compound  space group  system  functional  remark  result  experiment
PtNiCuAl₃  P3m1  +1.2% [11̄00] uniaxial strain  HSE06 hybrid DFT  doubtful  total energy per atom referenced to zero strain 0.988 meV per atom  -
SO₂  Pmc2₁  -  DFT-LDA  -  calculated minimum vertical band gap 4.226 eV  -
ScIn2AlN4  Cmmm  at 1.5 GPa  DFT (PBEsol)  -  average volume per atom 11 A^3/atom  -
ordered In₀.₅Ga₀.₅S₀.₇₅Te₀.₂₅  Cm  -  HSE06+D3(BJ)  -  average volume per atom 25 A^3/atom  -
ZnV₂O₆  Amm2  -  r2SCAN+D3(BJ)-ATM  -  average volume per atom 15 A^3/atom  ZnV2O6 (C2): volume = 11.07 Å³/atom (diffraction)
K2InH5  P4/mmm  -  MS2  -  E_form -0.1 eV atom⁻¹  -
Ti₂NbSi₃  P6̄m2  -  HSE06 hybrid DFT  -  electronic DOS in a window of about ±0.2 eV centered on the Fermi energy 0.335 states/eV per atom  -
TaVNbRu  P4mm  -  MACE-MPA-0 (machine-learned potential)  -  bulk modulus B0 227 GPa  -
La₂AgCd₃  P6̄m2  under an applied pressure of 1.5 GPa  DFT (PBEsol)  without LO-TO splitting  highest phonon wavenumber at q = 0 (without LO–TO splitting) 146 cm-1  -
ordered Zn₀.₂Cd₀.₈S₀.₄Se₀.₆  Imm2  -  DFT (PBEsol)  without LO-TO splitting  highest phonon wavenumber at q = 0 (without LO–TO splitting) 282 cm-1  -
Mg5CdO6  P-6m2  -  r2SCAN meta-GGA  -  average volume per atom 12 A^3/atom  -
Ba2CdO3  Immm  -  DFT (PBEsol)  -  isotropic aggregate VS 2.258 km s⁻¹; θD^el 285.4 K  -
AgGaSeTe  Cc  -  DFT (PBEsol)  -  E_form -0.3 eV atom⁻¹  -
Ca₃Ta₂O₈  R3̄m  -  r2SCAN meta-GGA  doubtful  directionally averaged hole effective mass (harmonic mean) 2.587 m_e  -
Fe₂CoPt₆Ni₃  C2/m  -  EAM (force field)  -  average volume per atom 13 A^3/atom  -
FeSnSi  I4/mmm  -  r2SCAN meta-GGA  -  volumetric mass density 7.080 g/cm^3; average distance from each atom to its closest neighbor 2.493 Å; lattice constant a 4.131 Å; lattice parameter c 11.14 Å; mean bond length at the Si site for 5-fold coordination 2.426 Å; mean bond length at the Sn site for 5-fold coordination 2.656 Å  -
ZrGeO₄  I4₁/amd  biaxially strained by -0.5% in the (001) plane  PET-MAD-S 1.6 (machine-learned potential)  -  orientation-averaged phonon thermal conductivity at 300 K 16.30 W/m·K; phonon thermal conductivity perpendicular to the c-axis at 300 K 14.87 W/m·K; κL along the c axis at 300 K 19.15 W/m·K; average lattice thermal conductivity of the isotopically pure crystal at 300 K 16.62 W/m·K  -
NaO2Cl  C2/c  -  AK13  -  average high-frequency dielectric constant 2.229; polarization-averaged long-wavelength refractive index 1.493  -
ordered Hf₀.₅Ti₁.₅NbN₃  P312  -  r2SCAN-L  -  average volume per atom 11 A^3/atom  -
NiAu₂CuSn₂  Immm  -  r2SCAN meta-GGA  -  d_max from Ni to its first coordination shell 2.884 Å  -
YAsTe  P4/nmm  under an applied pressure of 1.5 GPa  HSE06 hybrid DFT  -  average volume per atom 24 A^3/atom  -
B₅PAs₃Sb  R3m  -  GFN1-xTB (tight binding)  without LO-TO splitting  highest phonon wavenumber at q = 0 (without LO–TO splitting) 766 cm-1  -
CuCl₃  C2/m  -2.4% [001] uniaxial strain  HISS  -  calculated VBM–CBM gap 1.9 eV  -
RhCu₂Al₂  P3m1  -  r2SCAN meta-GGA  -  E_form -0.4 eV atom⁻¹  -
LaCo₄Al₃  R3̄m  in the unit cell of LaPt₄Al₃  PET-OMat-S (machine-learned potential)  -  lowest zone-center optical phonon frequency (negative if imaginary) 49.60 cm-1  -
AlB₄N₅  I4̄  under an applied pressure of 6 GPa  DD-RSH-CAM  -  calculated VBM–CBM gap 6.2 eV  -
ordered Cs₁.₅Rb₀.₅AuSb  Pm  -  MACE-MPA-0 (machine-learned potential)  without LO-TO splitting  highest phonon wavenumber at q = 0 (without LO–TO splitting) 175 cm-1  -
Tl₂HgSiSe₄  I4̄2m  biaxially strained by +3% in the (100) plane  HSE06 hybrid DFT  -  calculated VBM–CBM gap 1.6 eV  -
A15 Cr₃Ge  -  biaxially strained by -2% in the (001) plane  r2SCAN meta-GGA  -  average volume per atom 11 A^3/atom  -
Ti2V3  Fmmm  -  r2SCAN meta-GGA  -  calculated VBM–CBM gap 0.0 eV  -
CrMn2Ga  Fm-3m  +2.4% biaxial strain in the (001) plane, other dimensions held  PBEsol+DMFT  -  calculated VBM–CBM gap 0.0 eV  -
La₂AuCu  Fm3̄m  -  BEEF-vdW  -  average volume per atom 27 A^3/atom  -